{"formula": "Al4Ge", "sg": "R-3m", "xc": "r²SCAN", "formation energy from the elements [eV per atom]": 0.13}
{"formula": "normal spinel MgIn2S4", "expt.": "volume = 21.80 Å³/atom (diffraction)", "xc": "r²SCAN", "volume [Å^3/atom]": 22.5}
{"formula": "YGa", "sg": "Cmcm, No. 63", "xc": "r²SCAN", "ρ_calc [g/cc]": 5.51, "energy relative to competing phases [meV/atom]": -34, "cohesion energy [eV per atom]": 4.24, "DOS at the Fermi level [per eV per atom]": 0.53}
{"formula": "CsBi", "sg": "P2_1/c, No. 14", "xc": "r2SCAN+rVV10", "volume [Å^3/atom]": 48.2}
{"formula": "LiAlSiS4", "sg": "I-4", "xc": "r2SCAN+rVV10", "formation energy from the elements [eV per atom]": -1.15}
{"formula": "K3Nb3O6(BO3)2", "sg": "P31m, No. 157", "xc": "r²SCAN", "net spin moment [μB per atom]": 0.00}
{"formula": "LiSrAl3", "sg": "I-4m2, No. 119", "xc": "LDA", "modulus of rigidity (G) [GPa]": 34, "Young's modulus (Y) [GPa]": 84}
{"formula": "HgIn", "sg": "Pm-3m, No. 221", "case": "wavelength: 633, thickness: 10", "xc": "GGA-PBEsol", "minimum plasma energy over polarizations [eV]": 9.94, "plasma frequency anisotropy ωp,mid/ωp,max along the principal axes": 1, "optical reflectivity at a wavelength of 633 nm [%]": 83, "plasmonic figure of merit −ε′/ε″ at 633 nm": 1.53, "lightness L*": 93, "CIELAB red–green component": 0.00}